Formula  Symmetry  Case  observed  Method  Remark  Result
orthorhombic indium gallium nitride InGaN₂  Pmmn  -  -  PET-OMat-S (machine-learned potential)  doubtful: it includes the strain energy of another functional's geometry  formation energy -0.02 eV per atom
NiAuSn8  C222  +1.2% biaxial strain in the (100) plane  -  SevenNet-l3i5 (machine-learned potential)  -  energy relative to the unstrained cell 1.014 meV/atom; mean in-plane stress, positive in tension 0.541 GPa
orthorhombic hafnium tungsten oxide HfWO₅  Pmn2₁  -  -  GGA-PBEsol  -  volume 14.1 Å³ per atom
tetragonal RbSr₃AsSe₂  P4/mmm  (001) biaxial strain, ε = -2%  -  vdW-DF-cx  -  density of states within about 0.2 eV of the Fermi level 0.192 states/eV per atom; energy relative to the unstrained cell 7.844 meV/atom; mean in-plane stress, positive in tension -1.891 GPa
monoclinic Ta₂Nb₂S₅Te₃  Cm  -  -  PBE+D3(BJ)  -  formation energy -0.86 eV per atom
rhombohedral gold tin antimonide Au₄SnSb  R3  P = 8 GPa  -  r²SCAN  -  volume 19.4 Å³ per atom
V2RuCoSi2  Pmn21  +3.6% shear strain between [010] and [001]  -  GGA-PBE  -  density of states within about 0.4 eV of the Fermi level 0.925 states/eV per atom; energy relative to the unstrained cell 5.241 meV/atom; shear stress 3.621 GPa
CdMn2GeO5  P4/nmm  -  -  r²SCAN  -  largest spin moment on one atom 4.550 μB
cubic lithium cobalt chloride Li₆CoCl₈  Fm3̄m  -  -  GGA-PBEsol  -  magnetic moment 0.20 μB per atom
orthorhombic Li₄C₂PN₃  Amm2  +1.2% strain applied along the [001] axis  -  RPBE  -  calculated smallest direct gap 2.519 eV
rhombohedral bismuth triselenide  -  (0001) biaxial strain, ε = +0.8%  unstrained Bi2Se3 (tetradymite type, R-3m): band gap 0.28 eV  mBJ  -  calculated band gap 0.58 eV
trigonal HfSi₃C₂Ge₂  P3m1  -  -  PET-OMat-S (machine-learned potential)  -  formation energy 0.16 eV per atom
B20 ruthenium monosilicide  -  -  band gap 0.26 eV (electrical transport)  HSE  -  calculated smallest direct gap 0.856 eV
tetragonal lanthanum yttrium aluminum oxide LaYAl₂O₆  P4/mmm  -  -  LDA  -  electron effective mass 0.49 electron masses
rhombohedral Ir-Cu-In compound IrCu₂In  R3m  P = 2.5 GPa  -  LDA  -  volume 13.7 Å³ per atom
A15 V₃Al  -  ferromagnetic  -  r2SCAN+rVV10  -  density of states within about 0.2 eV of the Fermi level 1.123 states/eV per atom; spin polarisation near the Fermi level -31.17 %; largest spin moment on one atom 0.510 μB
orthorhombic HgZn₃Se₂Te₂  Pmm2  +0.5% strain applied along the [100] axis  -  GGA-PBEsol  -  lowest optical phonon at the zone centre (negative if imaginary) 23.07 cm⁻¹
orthorhombic InGaPSb  Pmm2  (001) biaxial strain, ε = -1.6%  -  CHGNet 0.3.0 (machine-learned potential)  doubtful: it relaxed to a cell whose proportions differ from the given one's by over 8%  lowest optical phonon at the zone centre (negative if imaginary) 40.43 cm⁻¹
Ti2SiGe3  C222  +2% biaxial strain in the (001) plane, other dimensions held  -  GGA-PBEsol  -  calculated band gap 0.00 eV
BiSbSeTe2  -  sheet, -1.5% uniaxial strain along a shortest lattice vector  -  GGA-PBEsol  -  calculated band gap 0.67 eV
trigonal NbWS₃Te  P3m1  -  -  GGA-PBE  -  density of states within about 0.2 eV of the Fermi level 0.724 states/eV per atom
trigonal InScNAs  P3m1  -  -  PET-OMat-S (machine-learned potential)  -  volume 20.8 Å³ per atom
tetragonal lead ruthenium titanium oxide Pb₂RuTiO₆  I4/m  -  -  GGA-PBE  -  magnetic moment 0.20 μB per atom
CuIn2O4  Fd-3m  -  -  GGA-PBEsol  -  elastic constant C44 52.80 GPa; largest spin moment on one atom 0.594 μB; Poisson's ratio (Hill average) 0.377; longitudinal speed of sound in a polycrystal 5.429 km/s; transverse speed of sound in a polycrystal 2.410 km/s; elastic Debye temperature 347.6 K
monoclinic Se₅Te  C2  -  -  PBE+D3(BJ)  -  calculated smallest direct gap 0.369 eV
SiO2  P6222  -  -  GLLB-SC  doubtful  hole mass (harmonic mean over directions) 5.195 m_e
trigonal carborundum (SiC)  P3m1  -  -  GGA-PBE  -  density of states within about 0.2 eV of the Fermi level 0.271 states/eV per atom
trigonal NbSnS₃Se  P3m1  -  -  PBE+D3(BJ)  -  density of states within about 0.2 eV of the Fermi level 0.427 states/eV per atom
trigonal tin silicide SnSi₇  P3m1  (0001) biaxial strain, ε = +1%  -  GFN1-xTB (tight binding)  doubtful: so small a gap may close between the k-points  calculated band gap 0.10 eV
orthorhombic stannous oxide (SnO)  Cmce  -  SnO (P4/nmm): volume 17.46 Å³/atom (diffraction)  rVV10  -  volume 18.8 Å³ per atom
hexagonal barium copper phosphide BaCuP  P6₃/mmc  P = 1 GPa  -  r²SCAN  -  calculated band gap 0.00 eV
trigonal Cd₃SSeTe  P3m1  (0001) biaxial strain, ε = -1.5%  -  GGA-PBEsol  -  energy relative to the unstrained cell 3.741 meV/atom; mean in-plane stress, positive in tension -1.261 GPa